Ta2S (Pbcm): calculated and measured properties

### Volume
| source | value | notes |
|---|---|---|
| lab | 17.35 Å³/atom | diffraction |
| r2SCAN meta-GGA | 17.58 Å³/atom | calculated |
| DFT-LDA | 16.77 Å³/atom | calculated |